compound; space group; case; theory; remark; result; experimental value
CuO2Sr; Cmcm, orthorhombic; neutral vacancy on the O sublattice (VO) (6-fold site), calculated in a cell of 32 atoms; DFT-r2SCAN; -; density of states N(E) averaged over approximately EF ± 0.4 eV 0.212 states/eV per atom; -
ordered In0.5Ga0.5P0.5As0.5; R3m, rhombohedral; (11-20) surface, film thickness 8.3 Å; DFT-PBE; -; calculated band-gap energy 1.20 eV; -
Fe2SnGe; P-6m2; -; PET-OMat-S (machine-learned potential); -; volume per atom 16.3 Å^3/atom; -
AgKO3Si; C2/c, monoclinic; (001) surface, film thickness 5.0 Å; DFT-PBE; doubtful: it includes the strain energy of another functional's geometry; specific surface energy 0.13 J/m^2; -
Ba2SnPbZr4O12; Amm2; -; WC; doubtful; harmonic mean of the directional hole effective masses 1.157 m0; -
anti-Ruddlesden-Popper Sr4Sb2O; I4/mmm; (100) surface, 7.4 Å film; DFT-PBEsol; -; "mean NN distance 2.824 Å; slab thickness d between the centres of the outermost atoms 5.316 Å; smallest interatomic separation 2.420 Å"; -
NTa; -; (10-10) surface slab, thickness: approx. 8 Å; DFT-PBE; -; density of states N(E) averaged over approximately EF ± 0.2 eV 0.375 states/eV per atom; -
NbSe4W; P-3m1, trigonal; -; DFT (LDA); -; density of states N(E) averaged over approximately EF ± 0.4 eV 0.386 states/eV per atom; -
fcc Sn; -; (111) surface, film thickness 16.4 Å; DFT-PBEsol; -; density of states N(E) averaged over approximately EF ± 0.2 eV 0.566 states/eV per atom; -
ordered SnS0.5Se0.5; P21/m, monoclinic; -; rev-vdW-DF2; -; harmonic mean of the directional hole effective masses 0.380 m0; -
KSbS2; C2/c; (001) surface, 5.9 Å film; DFT-PBE; -; E_vac − E_VBM 4.89 eV; -
RuSi3W2Zr3; -; (010) surface slab, thickness ≈ 12 Å, indexed as {10-10} in the underlying hexagonal cell, Ti substituted for the outermost Si; DFT-HSE06; doubtful: this k-mesh is coarse for a metal; WF 3.63 eV; -
FeMnNi2; Pmmm, orthorhombic; -; MACE-MPA-0 (machine-learned potential); not the ground state; "shear modulus (VRH average) 88.97 GPa; VRH-averaged elastic modulus E 223.6 GPa"; -
MoSeTe; Pmn21; sheet, 1 layer; DFT (LDA); -; WF 4.59 eV; -
ordered W0.75Mo0.25; Cmmm, orthorhombic; (010) surface, film thickness 8.9 Å; EAM (force field); -; specific surface energy 2.47 J/m^2; -
AlLi4O6Ta; Amm2, orthorhombic; (010) surface, film thickness 15.5 Å; SevenNet-0 (machine-learned potential); -; specific surface energy 0.47 J/m^2; -
CuPt-ordered Ga0.5Al0.5As; -; neutral vacancy on the As sublattice (VAs) (next to 3 Al and 1 Ga), 64-atom cell, chemical potentials of the pure elements; DFT-r2SCAN; doubtful: it includes the strain energy of another functional's geometry; E_f 4.60 eV; -
Zr3Ta4C7; C2/m; -; DFT-PBEsol; -; density of states N(E) averaged over approximately EF ± 0.4 eV 0.283 states/eV per atom; -
C54 Si2Ti; Fddd, orthorhombic; -; DFT (LDA); doubtful: it includes the strain energy of another functional's geometry; ΔHf -0.65 eV/atom; formation enthalpy = -170.9 kJ/mol (powder, high-temperature calorimetry)
Au3Cd; Pm-3m, cubic; neutral interstitial O atom (O_i), calculated in a cell of 32 atoms; rev-vdW-DF2; -; density of states N(E) averaged over approximately EF ± 0.4 eV 0.304 states/eV per atom; -
GdY5; Pm; -; DFT-PBEsol; -; "a 3.582 Å; b lattice parameter 5.624 Å; length of lattice vector c 9.473 Å; density ρ 5.332 g/cm^3; mean NN distance 3.488 Å; average distance from Gd to its 12 nearest neighbors 3.534 Å"; -
ordered InSe0.5S0.5; R3m, rhombohedral; neutral vacancy on the In sublattice (VIn) (next to 1 In and 3 Se), calculated in a cell of 28 atoms; PBE+D3(BJ); -; "average outward movement of the atoms coordinating the defect site -0.796 Å; maximum atomic displacement in the host lattice 1.232 Å"; -
AlGaO3; R32, rhombohedral; substitutional Ge impurity at the Al site (GeAl), 1/8 substitution; DFT-PBEsol; -; "a 4.925 Å; length of lattice vector c 13.31 Å; mean distance between the dopant and its 6 nearest neighbours 2.039 Å; relative change in volume per atom 2.069 %"; -
1T-CNb2S2; -; -; PBE+D3(BJ); -; volume per atom 15.3 Å^3/atom; volume = 15.82 Å³/atom (diffraction)
SnHfO3; R-3; sheet, 2 layers; HSE06@PBE; -; calculated lowest direct bandgap 4.372 eV; -
cubic Laves phase MgZn2; -; -; rSCAN; doubtful; density of states N(E) averaged over approximately EF ± 0.4 eV 0.266 states/eV per atom; -
CaMgO4; P21/c, monoclinic; -; MACE-MPA-0 (machine-learned potential); -; frequency of the lowest Γ-point optical mode (negative values denote imaginary frequencies) 120.3 cm^-1; -
GeS2; P42/nmc, tetragonal; two-dimensional structure, 4 ML; PBE+D3(BJ); -; "mean NN distance 2.248 Å; separation of the outermost nuclei along the surface normal 19.19 Å; average layer spacing d_avg 5.446 Å"; -
BaCdPF; P4/nmm; (100) surface, 13.1 Å film; DFT-PBEsol; doubtful: it includes the strain energy of another functional's geometry; specific surface energy 0.69 J/m^2; -
MoTe4Ti; Pmn21, orthorhombic; two-dimensional structure, 2 ML; r2SCAN+D3(BJ); -; "mean NN distance 2.733 Å; separation of the outermost nuclei along the surface normal 10.80 Å; average layer spacing d_avg 6.712 Å"; -
BrPV; P63mc, hexagonal; -; PBE+D3(BJ); -; "a 3.275 Å; length of lattice vector c 11.73 Å"; -
ordered HfSnTe1.5S0.5Se2; P1, triclinic; -; PET-OMat-S (machine-learned potential); -; B0 10 GPa; -